- delafossite CuAlO2 in R-3m, +1.6% uniaxial strain along [11-20], other dimensions held: PET-OMat-S (machine-learned potential) ΔE vs. the undeformed cell 2.157 meV per atom, uniaxial stress (tension positive) 4.155 GPa
- tetragonal GaNi₂Ag in P4/mmm: WC (remark: doubtful) Fermi velocity averaged over the Fermi surface 3.419 10⁵ m/s
- orthorhombic Rb₅H₄Cl in Immm: HSE06 hybrid DFT calculated electronic band gap 4.17 eV
- Ca2AuSb in Fm-3m: r2SCAN meta-GGA frequency of the lowest Γ-point optical mode (negative values denote imaginary frequencies) 43.88 cm^-1
- monoclinic K₂SbBr₅ in C2: r2SCAN+D3(BJ) hole effective mass (harmonic mean over directions) 1.309 m_e
- orthorhombic AgPtSr₆ in Amm2: r2SCAN+D3(BJ) E_form -0.32 eV/atom
- monoclinic AgY₂NaSe₄ in P2/m, -3% axial strain along [010] at fixed cross-section: SevenNet-l3i5 (machine-learned potential) (remark: without LO-TO splitting) highest optical phonon frequency at Γ 218 cm^-1
- tetragonal AgAuCaGe₂ in I4̄m2: SG4 calculated electronic band gap 0.00 eV
- trigonal Sr₂SeI₂ in P3̄m1: HSE06+D3 mass per unit volume 4.250 g/cm³, mean nearest-neighbor separation 3.204 Å, a-axis length 4.577 Å, cell length c 10.94 Å, mean distance between the selenium site and the 6 closest atoms 3.174 Å
- cubic SnRu₂Zr in Fm3̄m: DFT-LDA frequency of the lowest Γ-point optical mode (negative values denote imaginary frequencies) 191.0 cm^-1
- SnGeO2 in P4/nmm, -1% uniaxial strain along [100]: r2SCAN+rVV10 (remark: without LO-TO splitting) highest optical phonon frequency at Γ 557 cm^-1
- monoclinic Ti₃TaCN in Cm: HSE06 hybrid DFT (remark: doubtful: it includes the strain energy of another functional's geometry) E_form -1.00 eV/atom
- rhombohedral In₂YKI₆ in R3: DFT (PBEsol) (remark: doubtful: two programs disagree under PBEsol) effective mass of electrons 1.57 m_e
- copper: r2SCAN meta-GGA intrinsic resistivity at 300 K 1.7 μΩ-cm [measured: resistivity = 1.71 μΩ cm (fcc, 300 K)]
- CdHgZn2S4 in Cm, -1.5% uniaxial strain along [010]: HSE06 hybrid DFT calculated min. direct gap 1.987 eV
- tetragonal CdCuAgSiSe₄ in I4̄: HSE06 hybrid DFT calculated electronic band gap 1.37 eV
- Sc3CoAl3Ge2 in P-62m, +1% biaxial strain in the (10-10) plane: SevenNet-l3i5 (machine-learned potential) frequency of the lowest Γ-point optical mode (negative values denote imaginary frequencies) 118.2 cm^-1
- hexagonal Sc₄C₂SbP in P6̄m2: PET-OMat-S (machine-learned potential) C44 50.15 GPa, Poisson's ratio (Voigt–Reuss–Hill average) 0.280, longitudinal sound velocity v_l (polycrystalline) 6.253 km s⁻¹, transverse sound velocity v_t of the polycrystalline aggregate 3.458 km s⁻¹, Debye temperature Θ_D from the average sound velocity 446.2 K
- orthorhombic AlGaMn₄ in Cmmm: SCAN+rVV10 density of states within about 0.2 eV of the Fermi energy 1.010 states/eV per atom
- L12 PtNi3 in Pm-3m, +1.5% biaxial strain in the (001) plane, other dimensions held: r2SCAN meta-GGA density of states within about 0.2 eV of the Fermi energy 1.250 states/eV per atom, Fermi velocity averaged over the Fermi surface 2.916 10⁵ m/s, DOS spin polarization near E_F -74.59 %, maximum site-projected spin moment 0.905 Bohr magnetons, ΔE vs. the undeformed cell 7.989 meV per atom, average in-plane stress (σ_xx + σ_yy)/2 (tensile > 0) 6.800 GPa
- tetragonal VNb₈ in I4/mmm: SCAN+rVV10 density of states within about 0.2 eV of the Fermi energy 1.440 states/eV per atom
- TiSi3C4 in P3m1: DFT-LDA E_form -0.16 eV/atom
- delta-lithium aluminate: HSE06 hybrid DFT calculated min. direct gap 8.361 eV
- solid hydrogen peroxide (HO) in P4₁2₁2, (110) biaxial strain, ε = +0.8%: GLLB-SC calculated min. direct gap 8.127 eV
- triclinic GaInAg₂SeTe₃ in P1: HISS+SOC calculated min. direct gap 1.306 eV
- tetragonal AlInZrHf in P4mm: PET-OMat-S (machine-learned potential) bulk elastic modulus 97 GPa
- tetragonal LaTeO in I4/mmm: PET-OMAD-S+D3(BJ) (machine-learned potential) bulk elastic modulus 59 GPa
- rhombohedral AsAt₃ in R3̄, pressure: 1.5 GPa: HSE06+D3 calculated min. direct gap 2.049 eV
- orthorhombic CuMo in Amm2, lattice parameters set to MoAg values: r2SCAN meta-GGA mean nearest-neighbor separation 2.694 Å, mean distance between the copper site and the 12 closest atoms 2.889 Å
- monoclinic ZrSe₂S₆ in C2/m: rVV10 frequency of the lowest Γ-point optical mode (negative values denote imaginary frequencies) -86.02 cm^-1
- LaPtI in P-3m1: r2SCAN+D3(BJ)-ATM average volume per atom 32.7 Å3/atom
- monoclinic BiSbSTe₂ in Cm, ε_[010] = +1%, uniaxial: RS-DDH calculated min. direct gap 0.572 eV